{"formula": "GeNiO2", "sg": "No. 129", "xc": "r2SCAN+rVV10", "energy of formation [eV/atom]": -0.97}
{"formula": "AlCl6Fr2K", "sg": "No. 225", "xc": "PBEsol", "bulk modulus [GPa]": 21}
{"formula": "O2W", "sg": "No. 61", "xc": "TPSS", "density of states within about 0.4 eV of the Fermi level [states/eV per atom]": 0.346}
{"formula": "Cu2GeS4Zn", "sg": "No. 40", "xc": "PBEsol+D3(BJ)", "density of states within about 0.4 eV of the Fermi level [states/eV per atom]": 0.319}
{"formula": "ordered Hf0.5Zr0.5Mo2O8", "sg": "No. 5", "case": "+1% biaxial strain in the (001) plane, other dimensions held", "xc": "HSE06", "calculated band gap [eV]": 4.28}
{"formula": "Cl3OP", "sg": "No. 31", "xc": "r2SCAN+D3(BJ)", "energy of formation [eV/atom]": -1.25, "experimental value": "Cl3OP (phase not stated): formation enthalpy -628.9 kJ/mol, or -1.3035 eV/atom (298 K)"}
{"formula": "SnSi3O6", "sg": "R3", "case": "R3 order with 46% unlike pairs", "xc": "rev-vdW-DF2", "calculated band gap [eV]": 1.62}
{"formula": "Fe7Pd3", "sg": "No. 12", "xc": "r2SCAN", "density of states within about 0.2 eV of the Fermi level [states/eV per atom]": 0.618, "spin polarisation near the Fermi level [%]": -61.05, "largest spin moment on one atom [μB]": 3.172}
{"formula": "C2H6O2S", "sg": "No. 63", "xc": "HSE06+D3", "remark": "doubtful: two programs disagree under rVV10", "lattice constant a [Å]": 7.083, "lattice constant c [Å]": 7.183, "experimental value": "a = 7.129, b = 7.932, c = 7.177 Å (4 K, diffraction, on the paper's own axes)"}
{"formula": "AsC3In5", "sg": "No. 186", "xc": "r2SCAN", "volume [Å³/atom]": 19.2}
{"formula": "CCl3F3Si", "sg": "No. 12", "case": "at 6 GPa", "xc": "rVV10", "volume [Å³/atom]": 16.1, "experimental value": "CCl3F3Si (C2/m) at ambient pressure: volume 21.24 Å³/atom (diffraction)"}
{"formula": "Br6Ni2Pb", "sg": "No. 162", "xc": "optB88-vdW+U", "hole mass (harmonic mean over directions) [m_e]": 3.102, "largest spin moment on one atom [μB]": 1.636}
{"formula": "NiO", "sg": "No. 221", "xc": "r2SCAN+SOC", "remark": "not the ground state", "net moment [μB/atom]": 1.00}
{"formula": "K2LiNiF6", "sg": "Fm-3m", "xc": "PBE+U", "energy of formation [eV/atom]": -2.70}
{"formula": "Co3Fe3Pt2", "sg": "No. 166", "xc": "MACE-MPA-0 (machine-learned potential)", "volume [Å³/atom]": 13.0}
{"formula": "ordered MnRu2Sb0.25As0.75", "sg": "No. 221", "case": "-1.5% uniaxial strain along [001]", "xc": "PBEsol", "density of states within about 0.4 eV of the Fermi level [states/eV per atom]": 0.613, "spin polarisation near the Fermi level [%]": 73.80, "largest spin moment on one atom [μB]": 3.398, "energy relative to the unstrained cell [meV/atom]": 2.237, "uniaxial stress, positive in tension [GPa]": -3.510}